According to GW (G0W0@PBE), ordered W0.5Mo0.5S2 [P-6m2] (uniaxial [11-20] strain of +2%) has a calculated VBM–CBM gap of 1.2 eV. When unstrained W0.5Mo0.5S2 (alloy, P63/mmc) is measured, the band gap is 1.4 eV (photoluminescence at ambient conditions).

According to r²SCAN, ordered InAs0.25Sb0.75 [P-43m] has a calculated VBM–CBM gap of 0.0 eV.